{"compound": "As2BiLa3", "space_group": "P-3m1", "method": "MACE-MPA-0 (machine-learned potential)", "elastic constant C44 [GPa]": 46.17, "Poisson's ratio (Hill average)": 0.241, "longitudinal speed of sound in a polycrystal [km/s]": 3.864, "transverse speed of sound in a polycrystal [km/s]": 2.258, "elastic Debye temperature [K]": 234.9}
{"compound": "BaAu2Sn2 intermetallic", "space_group": "I4/mmm", "method": "DFT-HSE06", "lowest optical phonon at the zone centre (negative if imaginary) [cm⁻¹]": 46.15}
{"compound": "rutile germanium dioxide", "space_group": "P4_2/mnm", "system": "+2.25% shear strain between [001] and [110]", "method": "DFT-HSE06", "mean distance to the nearest neighbour [Å]": 1.864, "shortest distance from O to its first shell of neighbours [Å]": 1.856, "longest distance from O to its first shell of neighbours [Å]": 1.910}
{"compound": "diindium pentatelluride(I)", "space_group": "Cc", "method": "r²SCAN+D3(BJ)", "remark": "without LO-TO splitting", "top optical phonon [cm-1]": 204}
{"compound": "ZrIn3 intermetallic", "space_group": "I4/mmm", "system": "+1.2% biaxial strain in the (001) plane", "method": "DFT (LDA)", "remark": "without LO-TO splitting", "top optical phonon [cm-1]": 180}
{"compound": "LiAgB2Te4", "space_group": "I-4", "method": "DFT-r2SCAN", "hole mass (harmonic mean over directions) [m_e]": 0.312}
{"compound": "BCNa", "space_group": "P6_3/mmc", "method": "DFT-PBEsol", "remark": "doubtful", "static permittivity": 11.8}
{"compound": "BaAlGaO4 (barium aluminum gallium oxide)", "space_group": "P1", "method": "SevenNet-0 (machine-learned potential)", "energy of formation [eV/atom]": -2.67}
{"compound": "Sc4Au6CuPd intermetallic", "space_group": "I4mm", "method": "DFT-PBEsol", "elastic constant C33 [GPa]": 243.9, "elastic constant C44 [GPa]": 59.04, "Poisson's ratio (Hill average)": 0.328, "longitudinal speed of sound in a polycrystal [km/s]": 4.114, "transverse speed of sound in a polycrystal [km/s]": 2.083, "elastic Debye temperature [K]": 269.0}
{"compound": "Sc2InY3N6", "space_group": "P-3m1", "method": "DFT-HSE06", "calculated band gap [eV]": 1.46}
{"compound": "SrAgIrGe2 (strontium silver iridium germanide)", "space_group": "I-4m2", "method": "DFT-PBEsol", "lowest optical phonon at the zone centre (negative if imaginary) [cm⁻¹]": 73.64, "resistivity from phonons at 300 K (in the basal plane) [μΩ cm]": 25.91, "resistivity from phonons at 300 K (along c) [μΩ cm]": 25.86, "electron-phonon coupling constant λ": 0.450, "electrons' mean free path at 300 K [nm]": 5.840}
{"compound": "NbMnPt2 intermetallic", "space_group": "I4/mmm", "method": "DFT-PBEsol", "remark": "not the ground state", "density of states within about 0.2 eV of the Fermi level [states/eV per atom]": 0.624, "mean Fermi velocity [10⁵ m/s]": 4.475, "spin polarisation near the Fermi level [%]": -21.88, "shear modulus (Hill average) [GPa]": 119.8, "Young's modulus (Hill average) [GPa]": 307.6, "elastic constant C11 [GPa]": 321.2}
{"compound": "C3GeMoTi", "space_group": "P3m1", "system": "+1.6% biaxial strain in the (0001) plane, other dimensions held", "method": "HISS", "energy relative to the unstrained cell [meV/atom]": 10.39, "mean in-plane stress, positive in tension [GPa]": 8.202}
{"compound": "ZrTiSe4 (zirconium titanium selenide)", "space_group": "P2/m", "method": "PBEsol+DMFT", "largest lasting moment of a d shell in the paramagnet [μB]": 0.066, "largest instantaneous moment of a d shell [μB]": 1.453, "mass enhancement of the quasiparticles": 1.053}
{"compound": "CaZrO3", "space_group": "R-3c", "method": "DD-r²SCANH", "calculated smallest direct gap [eV]": 6.395}
{"compound": "B20 rhodium germanide", "method": "DFT-HSE06", "energy of formation [eV/atom]": -0.71, "experiment": "RhGe (Pnma): formation enthalpy = -110 kJ/mol (by direct synthesis calorimetry)"}
{"compound": "Mo2S5TeW", "space_group": "P3m1", "method": "DFT (LDA)", "volume [Å³/atom]": 18.0}
{"compound": "CsRbPb2I6 (cesium rubidium lead iodide)", "space_group": "Pmn2_1", "method": "DFT-PBEsol", "mean electronic relative permittivity": 5.066, "long-wavelength refractive index (mean over directions)": 2.251}
{"compound": "WPt5", "space_group": "R32", "method": "DFT-r2SCAN", "energy of formation [eV/atom]": -0.16}
{"compound": "NbFeNiSi2", "space_group": "I-4m2", "method": "DFT-r2SCAN", "density of states within about 0.2 eV of the Fermi level [states/eV per atom]": 0.522}
{"compound": "HfTaMo2", "space_group": "Fm-3m", "method": "DFT (LDA)", "calculated band gap [eV]": 0.00}
{"compound": "AuAg5 intermetallic", "space_group": "P-62m", "method": "DFT-PBEsol", "energy of formation [eV/atom]": -0.02}
{"compound": "ScAg2Ga intermetallic", "space_group": "P4/mmm", "method": "TM", "energy of formation [eV/atom]": -0.18}
{"compound": "MgPbCdZnTe4", "space_group": "P2/m", "method": "DFT-r2SCAN", "volume [Å³/atom]": 29.0}